{"formula": "MgHgSi2P4", "sg": "I-4", "xc": "PBEsol", "calculated energy gap [eV]": 1.42}
{"formula": "wurtzite MgSe", "sg": "P6₃mc, #186", "xc": "PBEsol on HSE06 bands+SOC", "electron mobility averaged over all directions at 300 K [cm²/(V s)]": 293.9, "basal-plane component of the electron mobility tensor at 300 K [cm²/(V s)]": 303.1, "mobility of electrons parallel to the c axis at T = 300 K [cm²/(V s)]": 275.5, "direction-averaged hole drift mobility at 300 K [cm²/(V s)]": 17.84, "mobility of holes parallel to the basal plane at T = 300 K [cm²/(V s)]": 11.85, "μh,c (300 K) [cm²/(V s)]": 29.83}
{"formula": "SiGe₅Sb₈", "sg": "Cc, #9", "xc": "PET-MAD-S 1.6 (machine-learned potential)", "lowest zone-centre optic mode frequency (negative when imaginary) [cm^-1]": 22.42}
{"formula": "tetradymite (Bi₂Te₂S)", "sg": "R-3m, #166", "case": "+1.2% [11-20]/[0001] shear strain", "xc": "HSE06", "calculated energy gap [eV]": 0.74, "experiment": "unstrained Bi2Te2S (R-3m): band gap = 0.22 eV (polycrystal, from the Seebeck coefficient against temperature)"}
{"formula": "CaZn₂Ga₄", "sg": "I4/mmm, #139", "xc": "PBEsol", "lowest zone-centre optic mode frequency (negative when imaginary) [cm^-1]": -41.26}
{"formula": "Pt2Mo-type VNi₂", "sg": "Immm, #71", "case": "-2.4% isotropic strain within the (001) plane", "xc": "optB88-vdW", "density of states N(E) averaged over approximately EF ± 0.2 eV [states/eV per atom]": 0.813, "average electron speed at the Fermi level [10⁵ m/s]": 3.643}
{"formula": "Mn₂Fe₄Al₃Sn₃", "sg": "Imm2, #44", "xc": "PBEsol", "K0 [GPa]": 127}
{"formula": "WSnO₄", "sg": "Pnna, #52", "case": "+1.5% biaxial strain parallel to (001), zero out-of-plane strain", "xc": "r2SCAN", "remark": "without LO-TO splitting", "highest optical phonon frequency at Γ [cm^-1]": 968, "experiment": "unstrained WSnO4 (Pnna): highest zone-centre phonon = 778 cm⁻¹ (powder, micro-Raman spectroscopy)"}
{"formula": "SnSi₂Ge₃", "sg": "Cm, #8", "case": "+2% isotropic strain within the (001) plane", "xc": "HSE06", "calculated direct gap Eg,dir [eV]": 1.032, "E(ε) − E(0) [meV/atom]": 8.820, "avg. in-plane stress (+ = tension) [GPa]": 2.908}
{"formula": "Mg₄IrMn", "sg": "I422, #97", "xc": "AM05", "density of states N(E) averaged over approximately EF ± 0.4 eV [states/eV per atom]": 0.727, "spin polarization around the Fermi energy [%]": -47.05, "largest on-site spin moment [Bohr magnetons]": 3.531}
{"formula": "HfSeH₂", "sg": "R3m, #160", "case": "-2.25% isotropic strain within the (0001) plane", "xc": "rev-vdW-DF2", "E(ε) − E(0) [meV/atom]": 12.35, "avg. in-plane stress (+ = tension) [GPa]": -7.827}
{"formula": "Ba₂YS₃", "sg": "P-3m1, #164", "xc": "PBEsol", "K0 [GPa]": 62}